DFT results

crystal, symmetry, case, experiment, functional, remark, result
hexagonal BaZnOSe, "P63mc, no. 186", -, -, DFT-PBEsol, -, "lowest zone-center optical phonon frequency (negative if imaginary) 45.55 cm^-1; orientationally averaged electronic relative permittivity εr,∞ 5.635; polarization-averaged long-wavelength refractive index 2.374; extraordinary minus ordinary refractive index -0.308"
orthorhombic Hf4N3O, "Cmmm, no. 65", -, -, DFT-r2SCAN, -, volume per atom 12 Å³ per atom
tetragonal AgGa2AsTe2, "I-4m2, no. 119", -, -, DFT-r2SCAN, doubtful: the gap is so narrow that the bands may be inverted, directionally averaged hole effective mass (harmonic mean) 0.086 m₀
orthorhombic Ta6MoRh, "Cmmm, no. 65", -, -, r2SCAN+SOC, -, D(E) averaged from about 0.2 eV below to about 0.2 eV above EF 0.668 states/eV per atom
cubic SrAu4Sb, "F-43m, no. 216", -, -, DFT-r2SCAN, -, direction-averaged Drude plasma frequency 3.554 eV; directionally averaged resistivity–mean free path product 21.99 10⁻¹⁶ Ω m²; Poisson's ratio from the Hill-averaged bulk and shear moduli 0.405; vL (polycrystal) 3.095 km s⁻¹; shear sound speed (polycrystalline) 1.239 km s⁻¹; Debye temperature (elastic) 149.9 K
rhombohedral MgYInSiO6, "R3, no. 146", -, -, DFT-PBEsol, -, vL (polycrystal) 7.074 km s⁻¹; shear sound speed (polycrystalline) 3.943 km s⁻¹; Debye temperature (elastic) 601.9 K
tetragonal SrIrCoB2, "I-4m2, no. 119", -, -, AM05, -, D(E) averaged from about 0.2 eV below to about 0.2 eV above EF 0.220 states/eV per atom
orthorhombic GaAl2N3, "Cmc21, no. 36", -, -, DFT-PBEsol, -, shear modulus (VRH average) 115.3 GPa; VRH Young's modulus 289.7 GPa; Poisson's ratio from the Hill-averaged bulk and shear moduli 0.256; empirical-model Hv 17.41 GPa; vL (polycrystal) 9.082 km s⁻¹
tetragonal ZrNi2Si2, "I4/mmm, no. 139", -, "a = 3.75, c = 9.68 Å (diffraction)", DFT-r2SCAN, -, ρ_calc 6.484 g/cm^3; mean nearest-neighbour (NN) spacing 2.381 Å; a 3.751 Å; c 9.642 Å; mean Zr-site bond distance (CN = 16) 2.975 Å
cubic ZnTe, -, sheared by +1.5% between the [001] and [110] axes, "unstrained ZnTe (F-43m): refractive index 2.7 (n_infinity, electronic long-wavelength limit); unstrained ZnTe (sphalerite, F-43m): electronic permittivity 7.28", DFT-PBEsol, doubtful, "orientationally averaged electronic relative permittivity εr,∞ 9.118; polarization-averaged long-wavelength refractive index 3.020"
rhombohedral BeZn3Te4, "R3m, no. 160", -, -, DFT-r2SCAN, -, volume per atom 27 Å³ per atom
rhombohedral TiNb2TaC3, "R3m, no. 160", -, -, DFT-HSE06, -, D(E) averaged from about 0.2 eV below to about 0.2 eV above EF 0.441 states/eV per atom